DFT results

[r2SCAN+rVV10//rev-vdW-DF2] PtAl₂ (platinum dialuminide) (Fm3̄m), (331) face, outer planes as cut: Pt/Al/Al/Pt at depths of 0.0/0.3/1.0/1.4 Å (remark: not checked against measurements): vacuum work function = 4.47 eV
[LDA on rescaled PBEsol geometries] TiN (titanium(III) nitride) (Fm3̄m), (7 1̄ 1) facet, off-axis (100), non-reconstructed, step termination of second-lowest PBEsol energy at midpoint μ, min. coordination 3 at Ti, N deficiency of 0.5 atoms/period after accounting for bulk and terraces (remark: not checked against measurements): vacuum work function = 3.45 eV
[r2SCAN+rVV10//rev-vdW-DF2] TiSi (titanium monosilicide) (Pnma), (201) face, outer planes as cut: Si/Si/TiSi/Ti at depths of 0.0/0.3/0.9/1.5 Å, axes: 6.5 × 3.6 × 5.0 Å (remark: not checked against measurements): vacuum work function = 4.66 eV
[RPBE on rescaled PBEsol geometries] RuAl (ruthenium monoaluminide) (Pm3̄m), (2 1̄ 1) facet, unreconstructed, vicinal to Al-ended (100), second lowest-energy edge termination in PBEsol at midway chemical potentials, whose least coordinated atom is Al with 4 neighbours, with 1 more Al atom per period than the crystal and its terraces would have (remark: not checked against measurements): vacuum work function = 4.01 eV
[DFT-PBEsol] Mo(110) with a top layer of composition Mo0.75Pt0.25 (remark: the added element's arrangement is assumed): vacuum work function = 4.70 eV
[rev-vdW-DF2] RhAl (Pm-3m), (211) surface (remark: not checked against measurements): vacuum work function = 4.64 eV
[r2SCAN+rVV10//rev-vdW-DF2] Ni₂Si (dinickel silicide) (Pnma), (111) face, outer planes as cut: Si/Ni/Ni/Ni at depths of 0.0/0.6/0.7/0.9 Å, axes: 5.0 × 3.7 × 7.0 Å (remark: not checked against measurements): vacuum work function = 4.96 eV [observed: Ni2Si (Pnma): work function 4.79 eV (polycrystal)]
[RPBE//rev-vdW-DF2] NbAl₃ (niobium trialuminide) (I4/mmm), (101) face, outer planes as cut: Al/Al/Al/Nb at depths of 0.0/0.9/1.8/2.6 Å, axes: 3.8 × 3.8 × 8.6 Å (remark: not checked against measurements): vacuum work function = 4.53 eV
[RPBE on rescaled PBEsol geometries] Al (aluminium) (Fm3̄m), (301) face, off-cut from (100), not reconstructed (remark: not checked against measurements): vacuum work function = 4.15 eV [observed: Al (Fm-3m): work function 4.1 eV (gate electrode metal)]
[r2SCAN+rVV10 on rescaled PBEsol geometries] NiAl (Pm-3m), (201) surface, unreconstructed, vicinal to Al-ended (100), lowest-energy edge termination in PBEsol at midway chemical potentials, whose least coordinated atom is Al with 8 neighbours, with 0.5 fewer Al atoms per period than the crystal and its terraces would have (remark: not checked against measurements): vacuum work function = 4.44 eV [observed: NiAl (CsCl structure (B2), Pm-3m): work function 4.81 eV ((110) face, photoemission low-energy cutoff)]
[RPBE on rescaled PBEsol geometries] Cu (copper) (Fm3̄m), (132) face, off-cut from (111), not reconstructed (remark: not checked against measurements): vacuum work function = 4.22 eV [observed: Cu (fcc, Fm-3m): work function 4.4 eV (polycrystal)]
[rev-vdW-DF2] ScSi (Cmcm), (001) surface, axes: 4.0 × 9.9 × 3.7 Å (remark: not checked against measurements): vacuum work function = 3.89 eV
[r2SCAN+rVV10 on rescaled PBEsol geometries] Ru (elemental ruthenium) (P6₃/mmc), (0001) face, without surface reconstruction (remark: not checked against measurements): vacuum work function = 5.11 eV [observed: Ru (hcp, P63/mmc): work function 5.4 eV (single crystal, (0001) face)]
[LDA on rescaled PBEsol geometries] CoSi₂ (cobalt disilicide), (153) face, fluorite structure, unreconstructed, vicinal to (111), terraces terminated by a complete Si-Co-Si trilayer, third most stable edge termination in PBEsol at mid-range chemical potentials, lowest-coordinated atom 4-fold Co, Si deficit of 1 per period relative to bulk plus terraces (remark: not checked against measurements): vacuum work function = 4.69 eV
[RPBE//rev-vdW-DF2] Pt₂Si (diplatinum silicide) (I4/mmm), (100) face, axes: 4.0 × 4.0 × 6.0 Å (remark: not checked against measurements): vacuum work function = 5.04 eV [observed: Pt2Si (I4/mmm): work function 5.6 eV (approximate mid-value of reported values)]
[RPBE//rev-vdW-DF2] NiSi (nickel monosilicide) (Pnma), (111) face, outer planes as cut: Si/Ni/Si2/Ni at depths of 0.0/0.2/0.4/0.6 Å, axes: 5.2 × 3.4 × 5.6 Å (remark: not checked against measurements): vacuum work function = 4.63 eV [observed: NiSi (Pnma): work function 4.84 eV (approximate value)]
[RPBE on r2SCAN+rVV10 geometries] uncovered (100) face of nickel: vacuum work function = 4.74 eV
[RPBE//rev-vdW-DF2] ZrSi₂ (zirconium disilicide) (Cmcm), (131) face, outer planes as cut: Si/Zr/Si2/ZrSi at depths of 0.0/0.1/0.2/0.4 Å, axes: 3.7 × 14.8 × 3.7 Å (remark: not checked against measurements): vacuum work function = 4.14 eV [observed: ZrSi2 (Cmcm): work function 3.95 eV]
[r2SCAN+rVV10//rev-vdW-DF2] Ir (iridium) (Fm3̄m), (111) face (remark: not checked against measurements): vacuum work function = 5.62 eV [observed: Ir (fcc, Fm-3m): work function 5.76 eV (single crystal, (111) face, field emission retarding potential)]
[RPBE//rev-vdW-DF2] Pd₂Si (dipalladium silicide) (P6̄2m), (202̄1) face, outer planes as cut: Pd/Pd2Si/Si/Pd at depths of 0.0/0.1/0.4/0.5 Å (remark: not checked against measurements): vacuum work function = 4.52 eV [observed: Pd2Si (P-62m): work function 5.1 eV]
[r2SCAN+rVV10//rev-vdW-DF2] NbSi₂ (niobium disilicide) (P6₄22), (101̄0) face, outer planes as cut: Nb2/Si/Si2/Nb at depths of 0.0/0.8/1.4/2.1 Å (remark: not checked against measurements): vacuum work function = 3.85 eV [observed: NbSi2 (P6222): work function 4.2 eV]
[rev-vdW-DF2] bare TaC(100): vacuum work function = 3.88 eV
[RPBE//rev-vdW-DF2] PdAl (P2₁3), (201) face, outer planes as cut: Pd/Pd/Al/Al at depths of 0.0/0.2/0.4/0.7 Å (remark: not checked against measurements): vacuum work function = 3.97 eV
[optB88-vdW//rev-vdW-DF2] Al3Sc (Pm-3m), (210) surface, outer planes as cut: AlSc/Al2/AlSc/Al2 at depths of 0.0/0.9/1.8/2.7 Å (remark: not checked against measurements): vacuum work function = 3.38 eV